Simulation summary

Al5Au2Ca in Immm | r2SCAN | absorptive part ε_2 of the interband dielectric function averaged from 800 to 2500 nm: 19
Se3Ta10Te in P4mm | r²SCAN+rVV10 | closest Ta–Se contact distance: 2.68 angstrom | shortest Ta–Ta distance: 2.84 angstrom | closest Ta–Te contact distance: 2.85 angstrom
B2Os2Pr in Fddd | r2SCAN | volume per atom: 15.2 A^3/atom
RbSc2Cl6 in C2/m | r²SCAN+rVV10 | m*_DOS (electrons): 6.6 m0 | effective density of states for electrons at T = 300 K: 4.3e+20 cm⁻³ | energy separation to the next conduction band of the same spin: 0.05 eV | m_h*: 12 m0 | DOS effective mass m*_DOS (holes): 11 m0 | 300 K effective density of valence-band states N_V: 9.7e+20 cm⁻³
CdF6Ru in R-3, ruthenium-99 Mössbauer spectra | r2SCAN | Ru isomer shift δ (vs. Ru metal): -0.34 mm/s | e²qQ for Ru: 1.88 mm/s | electric field gradient (EFG) V_zz at ruthenium nuclei: 24.3 ×10²¹ V/m² | asymmetry parameter η of the Ru EFG tensor: 0.08
Ca3Co2Cu2As4 in P-3m1 | r2SCAN | calculated bandgap energy: 0.00 eV
AuCu3-type Sn3Th | r2SCAN | real part of the dielectric constant at a wavelength of 633 nm: -8.0 | imaginary part of the dielectric constant at a wavelength of 633 nm: 28
Ca2Fe6P5 in I4/mmm | r2SCAN | average QTAIM charge of Ca: 1.45 e | average QTAIM charge of Fe: 0.47 e | average QTAIM charge of P: -1.14 e
MgNa2O7P2 in R32 | r2SCAN | valence-band separation E_v1 − E_v2: 0.01 eV
Mn4O9P2 in P21/c | HSE06 | calculated min. direct gap: 4.12 eV
O4Sr2Zr in Pbam | r²SCAN + SOC | SOC-induced valence-band spin splitting: 0.00 meV | spin-splitting coefficient α_VB: 0.00 eV Å | SOC-induced conduction-band spin splitting: 0.00 meV | conduction-band spin-splitting coefficient α: 0.00 eV Å
C8H18N10S2 in P-1 | r²SCAN+rVV10 shifted to the HSE06 gap | long-wavelength refractive index: 1.79 | optical permittivity ε_opt: 3.22 | RI at 589 nm: 1.86 | birefringence Δn at long wavelengths: 0.412 | refractive-index anisotropy at 589 nm: 0.530 | direct-transition absorption onset at α = 1 × 10⁴ cm⁻¹: 3.34 eV
ThCu4Au in F-43m | r2SCAN | electric field gradient (EFG) V_zz at thorium nuclei: 0.00 ×10²¹ V/m² | electric field gradient (EFG) V_zz at copper nuclei: -5.20 ×10²¹ V/m² | asymmetry parameter η of the Cu EFG tensor: 0.00 | magnitude of e²qQ/h at the Cu site: 27.7 MHz | highest NQR transition frequency for Cu: 13.8 MHz | electric field gradient (EFG) V_zz at gold nuclei: 0.00 ×10²¹ V/m²
Au6Ti5Zn in Immm | r2SCAN | total spin magnetic moment with spin-orbit coupling: 5.32 μB per formula unit
Na3MoO4(IO3) in P-1 | r2SCAN | ΔE_f: -1.70 eV atom⁻¹
F6HfPd in R-3 | r2SCAN | shear modulus G: 17.0 GPa | modulus of elasticity in tension: 35.6 GPa | Poisson's ratio: 0.05 | theoretical density: 5.45 g/cm3 | hydrostatic bulk modulus: 9.4 GPa | elastic anisotropy index Aᵁ: 6.6
Cu2Pd5Sc in Pbam | r2SCAN | average QTAIM charge of Sc: 1.63 e | average QTAIM charge of Pd: -0.38 e | average QTAIM charge of Cu: 0.13 e
Ni4CuSi in C2/m | r2SCAN | absorption cross section per particle volume (C_abs/V) for a small sphere immersed in water, 400 to 700 nm: 21 μm²/μm³ | absorption cross section per particle volume (C_abs/V) for a small sphere immersed in water, 700 to 1350 nm: 4.7 μm²/μm³
BiLa6Sn in P4/mmm | r2SCAN | La 5d partial density of states at the Fermi level per eV per La atom: 1.39 | La 4f partial density of states at the Fermi level per eV per La atom: 0.15 | Sn 5s partial density of states at the Fermi level per eV per Sn atom: 0.013 | Sn 5p partial density of states at the Fermi level per eV per Sn atom: 0.27 | Bi 6s partial density of states at the Fermi level per eV per Bi atom: 0.012 | Bi 6p partial density of states at the Fermi level per eV per Bi atom: 0.21
Na2O6Rb3Re in C2/m | r2SCAN | m_e*: 2.30 m0
C10H18CuN6S2 in P-1 | r²SCAN+rVV10 | depth of the opposite-spin VBM below the overall VBM: 0.11 eV | energy of the other spin channel's band edge above the conduction band minimum: 0.31 eV
As3Co3H2NaO12 in C2/c | r²SCAN+U shifted to the HSE06 gap | refractive index at 589 nm nearly parallel to a*: 1.80 | refractive index (589 nm, 8° from c): 1.82 | refractive index along the b axis at 589 nm: 1.85
CoGeY2 in Amm2 | r2SCAN | worst-axis ρ_0λ: 46.1 ×10⁻¹⁶ Ω m² | current spin polarization: -28 %
Bi2Ca3Li3Sb in P-62m | r²SCAN+rVV10 | m*_DOS (electrons): 0.42 m0 | effective density of states for electrons at T = 300 K: 6.8e+18 cm⁻³ | energy offset of the second conduction band from the first: 0.77 eV | m_h*: 0.37 m0 | DOS effective mass m*_DOS (holes): 0.47 m0 | 300 K effective density of valence-band states N_V: 8.1e+18 cm⁻³
N8Si6Sr in Imm2 | GW (G₀W₀@r²SCAN) | calculated min. direct gap: 5.65 eV | quasi-particle pole strength at the valence band top: 0.80 | CBM quasiparticle weight Z: 0.83 | calculated E_gap with SO coupling: 5.24 eV | calculated lowest direct bandgap including spin-orbit interaction: 5.65 eV [lab value: band gap = 3.6 eV (powder, diffuse reflectance edge)]
WFeB2 in Amm2 | r2SCAN | worst-axis ρ_0λ: 13.5 ×10⁻¹⁶ Ω m² | current spin polarization: -25 %
CaSn2Sr in P4/mmm | r2SCAN | interband imaginary permittivity ε″ at 3 eV: 9.9 | interband imaginary permittivity ε″ at 5 eV: 6.2
BaS3Ti in Cmc21 | r²SCAN shifted to the HSE06 gap | refractive index n along [100] at λ = 589 nm: 2.99 | refractive index along the b axis at 589 nm: 2.95 | RI at 589 nm (along c): 2.39 [lab value: BaS3Ti (P63/mmc): refractive index = 2.61 (in the basal plane, polarised FTIR with ellipsometry), refractive index = 3.37 (along c, polarised FTIR with ellipsometry)]
Ge3MoPt2 in Pmc21 | r2SCAN | closest Pt–Ge contact distance: 2.46 angstrom | closest Mo–Ge contact distance: 2.60 angstrom
AuIr2Y5 in I4/mcm | r2SCAN | DOS at the Fermi level (SOC included): 0.68 per eV per atom
Ge4Hf2Zn in Cmcm | r2SCAN | reflectance at 450 nm: 52 % | reflectance at 550 nm: 55 % | reflectance at 633 nm: 58 % | reflectance at 650 nm: 58 %
BaCuLaSi3 in Fmmm | r2SCAN | C11: 161 GPa | C12: 42.5 GPa | C13: 36.5 GPa | C22: 124 GPa | C23: 36.9 GPa | C33: 153 GPa